Calculated properties

trigonal Cd2HgS3 (#156) by PET-OMAD-S (machine-learned potential) => V/N 24.9 Å³ per atom
zinc-blende GaN (F-43m) by RPBE+SOC => V/N 12.0 Å³ per atom; vs experiment: GaN (P63mc): volume = 11.52 Å³/atom (diffraction)
SiC (P63/mmc) by LDA => V/N 8.2 Å³ per atom; vs experiment: SiC (R3m): volume = 10.35 Å³/atom (diffraction)
zinc-blende InP (F-43m) by PBE+D3(BJ) => V/N 25.5 Å³ per atom; vs experiment: volume = 25.03 Å³/atom (diffraction)